Simulation summary

La5Si3 (I4/mcm)
functional: LDA
formation enthalpy: -0.6 eV atom⁻¹

CsLu₇S₁₁ (Cmce)
functional: revPBE
mean atomic volume: 26 Å3/atom
experimental value: volume 25.13 Å³/atom (293 K, diffraction)